Simulation summary

With HSE06, we obtain for 3R-MoTe$_2$ (R3m) a theoretical minimum direct band gap of 1.47 eV. Experimentally, MoTe2 (P63/mmc) has a smallest direct gap of 1.03 eV (room-temperature photoluminescence). With HSE06, we obtain for Pd$_2$ThO$_6$ (P-31m) a theoretical minimum direct band gap of 3.06 eV.